Heusler LiAg₂Sn was studied in PBEsol, where its volume equals 17.6 Å³ per atom. Measurements on LiAg2Sn (Fm-3m) find a volume of 17.90 Å³/atom (293 K, diffraction).
Within PBEsol, Pb4C3Ge in P-4m2 (+2% biaxial strain in the (001) plane) is found to have a volume of 21.8 Å³ per atom.